A substitutional aluminum impurity at the tin site (Al_Sn) (site 2 of 2) in rhombohedral MgZnSn2O6 (R3, No. 146) (substituted fraction x = 1/8) was studied in PBEsol, where its calculated largest gap near EF equals 1.851 eV and its calculated energy separation between the highest filled and lowest empty states equals 0.000 eV.
MnHfO3 (R3c) was studied in HSE06, where its calculated largest gap near EF equals 4.548 eV, its calculated energy separation between the highest filled and lowest empty states equals 4.548 eV and its largest atomic spin magnetic moment equals 4.055 μ_B.
A substitutional tin impurity at the bismuth site (Sn_Bi) in tetragonal potassium hexafluorobismuthate (KBiF6) (P4_2/mcm, No. 132) (substituted fraction x = 1/4) was studied in PBEsol, where its calculated largest gap near EF equals 2.914 eV and its calculated energy separation between the highest filled and lowest empty states equals 0.000 eV.
A neutral lead vacancy defect (v_Pb) in rock-salt lead(II) selenide (simulation box of 32 atoms) was studied in PBE, where its calculated largest gap near EF equals 0.400 eV and its calculated energy separation between the highest filled and lowest empty states equals 0.000 eV. In experiments on undoped PbSe (halite, Fm-3m), the band gap is 0.27 eV.
Within HSEsol, neutral oxygen in an interstitial position (O_i) in cubic AlIn3N4 (P-43m, No. 215) (simulation box of 32 atoms) is found to have a calculated largest gap near EF of 1.321 eV and a calculated energy separation between the highest filled and lowest empty states of 1.321 eV.
Within r2SCAN, a neutral boron vacancy defect (v_B) (site 4 of 5) in monoclinic AlB5As6 (Pm, No. 6) (simulation box of 24 atoms) is found to have a calculated largest gap near EF of 0.721 eV and a calculated energy separation between the highest filled and lowest empty states of 0.000 eV.
A neutral O vacancy (site 2 of 6) in Mg2BiSb3O12 (Cmm2) (36-atom cell) was studied in HSE06, where its calculated largest gap near EF equals 0.994 eV and its calculated energy separation between the highest filled and lowest empty states equals 0.994 eV.
trigonal BeZnSe2 (P3m1, No. 156) was studied in r2SCAN, where its calculated largest gap near EF equals 2.725 eV and its calculated energy separation between the highest filled and lowest empty states equals 2.725 eV.
Bi substituting for Zr in ZrO2 (Ccce) (under +2% of biaxial strain in the (110) plane, 1 in 8) was studied in HSE06, where its calculated largest gap near EF equals 3.505 eV, its calculated energy separation between the highest filled and lowest empty states equals 1.069 eV, its net magnetic moment of the simulation cell (spin only) equals 1 μ_B and its largest atomic spin magnetic moment equals 0.204 μ_B. In experiments on undoped ZrO2 (phase not stated), the band gap is 5.8 eV (indirect).
tetragonal GaNO4 (I-4, No. 82) was studied in HSE06@PBE, where its calculated largest gap near EF equals 6.336 eV and its calculated energy separation between the highest filled and lowest empty states equals 6.336 eV.
Within r2SCAN, a substitutional tin impurity at the gallium site (Sn_Ga) (site 3 of 3) in rhombohedral Ga3AlO6 (R3, No. 146) (x_Sn = 16.7%) is found to have a calculated largest gap near EF of 2.991 eV and a calculated energy separation between the highest filled and lowest empty states of 0.000 eV. Experiment gives Al0.5Ga1.5O3 (alloy, monoclinic beta, C2/m) a band gap of 5.15 eV (film, XPS energy loss onset).
Within PBE0@PBE, a substitutional chlorine impurity at the oxygen site (Cl_O) (site 2 of 2) in orthorhombic SnSiO4 (C222_1, No. 20) (x_Cl = 12.5%) (remark: doubtful) is found to have a calculated largest gap near EF of 2.098 eV.
monoclinic YSc2Al3N6 (C2, No. 5) was studied in LDA, where its calculated largest gap near EF equals 0.737 eV and its calculated energy separation between the highest filled and lowest empty states equals 0.737 eV.
Within PBEsol, a substitutional germanium impurity at the phosphorus site (Ge_P) in monoclinic InPS4 (C2, No. 5) (1-in-5 doping, with +0.75% equibiaxial strain parallel to (100)) (remark: doubtful: the moment doesn't fit the electron count, so bands are partly filled on this k-mesh) is found to have a calculated largest gap near EF of 2.189 eV and a calculated energy separation between the highest filled and lowest empty states of 0.000 eV. When undoped InPS4 (I-4) is measured, the band gap is 3.44 eV.
monoclinic Mg2CdO3 (C2/m, No. 12) was studied in HSE06, where its calculated largest gap near EF equals 3.531 eV and its calculated energy separation between the highest filled and lowest empty states equals 3.531 eV.
Within PBE0@PBE, a neutral S vacancy (site 5 of 6) in Sn2S3Se (P3m1) (36-atom cell) is found to have a calculated largest gap near EF of 1.771 eV and a calculated energy separation between the highest filled and lowest empty states of 1.771 eV.
A substitutional chromium impurity at the molybdenum site (Cr_Mo) in trigonal WMoSSe3 (P3m1, No. 156) (substituted fraction x = 1/4) was studied in PBEsol (remark: doubtful), where its calculated largest gap near EF equals 0.413 eV and its calculated energy separation between the highest filled and lowest empty states equals 0.413 eV.
Within LDA, a substitutional gallium impurity at the germanium site (Ga_Ge) in rutile germanium oxide (substituted fraction x = 1/8) is found to have a calculated largest gap near EF of 1.486 eV and a calculated energy separation between the highest filled and lowest empty states of 0.000 eV. Experiment gives undoped GeO2 (rutile, P42/mnm) a band gap of 4.6 eV.
Within PBEsol, a neutral Hg vacancy in cinnabar-type HgSe (P3121) (24-atom cell) is found to have a calculated largest gap near EF of 0.617 eV and a calculated energy separation between the highest filled and lowest empty states of 0.000 eV. As measured, undoped HgSe (F-43m) has a band gap of 0.0 eV (zero-gap material).
A neutral Ge interstitial in GeSi2N4 (Pm) (42-atom cell) was studied in HSE06@PBE, where its calculated largest gap near EF equals 2.533 eV and its calculated energy separation between the highest filled and lowest empty states equals 1.901 eV.
Within HSEsol, Mg substituting for Na (site 1 of 3) in Na5ReO6 (C2/m) (20% Mg) is found to have a calculated largest gap near EF of 1.634 eV, a calculated energy separation between the highest filled and lowest empty states of 1.265 eV, a net magnetic moment of the simulation cell (spin only) of 1 μ_B and a largest atomic spin magnetic moment of 0.819 μ_B.
Within PBE+D3(BJ), In substituting for Zn in MgZnO2 (P-4m2) (1 in 8) is found to have a calculated largest gap near EF of 1.500 eV and a calculated energy separation between the highest filled and lowest empty states of 0.000 eV. When Mg0.5Zn0.5O (alloy) is measured, the band gap is 4.5 eV (film, metastable solid solution).
A neutral In-on-Ga antisite (next to 1 As and 3 Sb) in In3Ga2Sb2As3 (Cm) (30-atom cell) was studied in PBE0, where its calculated largest gap near EF equals 0.686 eV and its calculated energy separation between the highest filled and lowest empty states equals 0.686 eV.
A neutral chromium-on-sodium antisite (Cr_Na) in monoclinic sodium chromite (NaCrO2) (C2/m, No. 12) (simulation box of 32 atoms) was studied in r2SCAN (remark: doubtful), where its calculated largest gap near EF equals 1.104 eV.
Pb substituting for Sb (site 2 of 2) in a sheet of Bi2Sb2SeSTe4 (1 in 4) was studied in PBE, where its calculated largest gap near EF equals 0.739 eV and its calculated energy separation between the highest filled and lowest empty states equals 0.000 eV.
A neutral oxygen interstitial (O_i) in orthorhombic BaSrHf2O6 (Cmmm, No. 65) (simulation box of 30 atoms) was studied in HSE06@PBE (remark: doubtful), where its calculated largest gap near EF equals 2.677 eV.
Within HSE06@PBE, cubic Ba2HfZrO6 (Fm-3m, No. 225) is found to have a calculated largest gap near EF of 5.207 eV and a calculated energy separation between the highest filled and lowest empty states of 5.207 eV.
A substitutional indium impurity at the zinc site (In_Zn) in trigonal Mg2ZnO3 (P-3m1, No. 164) (substituted fraction x = 1/9) was studied in r2SCAN+D4, where its calculated largest gap near EF equals 3.611 eV and its calculated energy separation between the highest filled and lowest empty states equals 0.000 eV.
A neutral arsenic vacancy defect (v_As) in monoclinic Cs2NaAsO4 (P2_1/m, No. 11) (simulation box of 32 atoms) was studied in PBEsol, where its calculated largest gap near EF equals 1.019 eV and its calculated energy separation between the highest filled and lowest empty states equals 1.019 eV.
Within PBE+D3, a substitutional gallium impurity at the silicon site (Ga_Si) (site 1 of 2) in orthorhombic GeSi3O8 (Cmmm, No. 65) (substituted fraction x = 1/6) is found to have a calculated largest gap near EF of 3.132 eV and a calculated energy separation between the highest filled and lowest empty states of 0.000 eV.
orthorhombic Ga4SeS3 (Imm2, No. 44) was studied in PBE+D3(BJ), where its calculated largest gap near EF equals 1.346 eV and its calculated energy separation between the highest filled and lowest empty states equals 1.346 eV.
Within HSE06, AgSbO3 (Fd-3m) is found to have a calculated largest gap near EF of 1.899 eV and a calculated energy separation between the highest filled and lowest empty states of 1.899 eV. Measurements on AgSbO3 (Fd-3m) find a band gap of 2.3 eV (powder, spectroscopic ellipsometry).